Simulation summary

rVV10 gives SnSb2Te4 (R-3m, rhombohedral) (biaxially strained by -1.2% in the (0001) plane) (remark: without LO-TO splitting) a highest Γ-point phonon frequency of 157 cm-1. Measurements on unstrained SnSb2Te4 (R-3m) find a highest zone-centre phonon of 160.9 cm⁻¹ (Raman scattering).
MACE-MPA-0 (machine-learned potential) predicts that ordered CdS0.75Se0.25 (I4/mmm, tetragonal) (uniaxial [100] strain of -2%) (remark: without LO-TO splitting) has a highest Γ-point phonon frequency of 228 cm-1.
SevenNet-0 (machine-learned potential) predicts that Cd2Au3Si (R-3m, rhombohedral) (in the Cd2Ni3Si lattice) (remark: without LO-TO splitting) has a highest Γ-point phonon frequency of 389 cm-1.
HSE gives InNi2Sn (P4/mmm, tetragonal) (remark: without LO-TO splitting) a highest Γ-point phonon frequency of 193 cm-1.
r²SCAN predicts that α-PbO2-type GeO2 (Pbcn) (remark: without LO-TO splitting) has a highest Γ-point phonon frequency of 821 cm-1. In experiments on GeO2 (rutile, P42/mnm), the highest zone-centre phonon is 870 cm⁻¹ (single crystal, B2g, Raman).
r²SCAN predicts that Cs2H2FCl3 (Fmm2, orthorhombic) (under uniaxial strain of +2.4% in the [100] direction, other dimensions fixed) (remark: without LO-TO splitting) has a highest Γ-point phonon frequency of 2846 cm-1.
r²SCAN gives CdPb3Ga4O10 (P1) (remark: without LO-TO splitting) a highest Γ-point phonon frequency of 739 cm-1.
r²SCAN predicts that InGa4As2Sb3 (R3m) (+1.5% uniaxial strain along [0001]) (remark: without LO-TO splitting) has a highest Γ-point phonon frequency of 249 cm-1.
EAM (force field) predicts that TiCoCuAl (Pmmm) (remark: doubtful: it relaxed to a cell whose proportions differ from the given one's by over 8%; without LO-TO splitting) has a highest Γ-point phonon frequency of 302 cm-1.
GGA-PBEsol gives Ti4TaV3Mn2 (Amm2, orthorhombic) (under uniaxial strain of +3% in the [100] direction, other dimensions fixed) (remark: without LO-TO splitting) a highest Γ-point phonon frequency of 304 cm-1.
HSE12 predicts that BaAuGe3 (I4mm, tetragonal) (remark: without LO-TO splitting) has a highest Γ-point phonon frequency of 210 cm-1.
r²SCAN gives AlInN2 (P-4m2) (remark: without LO-TO splitting) a highest Γ-point phonon frequency of 648 cm-1.
r²SCAN predicts that V4FeW3 (Im-3m, cubic) (applied [110]–[001] shear of +1.8%) (remark: without LO-TO splitting) has a highest Γ-point phonon frequency of 327 cm-1.
GGA-PBEsol gives Ga2NSb (Pmc2_1, orthorhombic) (P = 6 GPa) (remark: without LO-TO splitting) a highest Γ-point phonon frequency of 600 cm-1.
HSE predicts that SiGe4C (P3m1, trigonal) (P = 4.5 GPa) (remark: without LO-TO splitting) has a highest Γ-point phonon frequency of 683 cm-1.
PET-OMat-S (machine-learned potential) gives V6IrGe (Pm-3, cubic) (remark: without LO-TO splitting) a highest Γ-point phonon frequency of 310 cm-1.
HSE gives CaHfNi2 (P4/mmm) (remark: without LO-TO splitting) a highest Γ-point phonon frequency of 193 cm-1.
GGA-PBEsol predicts that ZrVW2N2 (Amm2) (remark: without LO-TO splitting) has a highest Γ-point phonon frequency of 731 cm-1.
r²SCAN gives AgMgBi (F-43m) (at 3 GPa) (remark: without LO-TO splitting) a highest Γ-point phonon frequency of 172 cm-1.
GGA-PBEsol predicts that MoPt (Pmma) (+0.5% uniaxial strain along [001]) (remark: without LO-TO splitting) has a highest Γ-point phonon frequency of 224 cm-1.
GGA-PBEsol predicts that NaTlFe2Te4 (C2, monoclinic) (remark: without LO-TO splitting) has a highest Γ-point phonon frequency of 266 cm-1.
r²SCAN gives CrFeB2 (Amm2, orthorhombic) (remark: without LO-TO splitting) a highest Γ-point phonon frequency of 776 cm-1.
GGA-PBEsol gives VIr2Rh (P4/mmm, tetragonal) (+2% (110) biaxial strain, out-of-plane dimension fixed) (remark: without LO-TO splitting) a highest Γ-point phonon frequency of 201 cm-1.
GGA-PBEsol gives InGaAlN3 (P3m1) (remark: without LO-TO splitting) a highest Γ-point phonon frequency of 743 cm-1.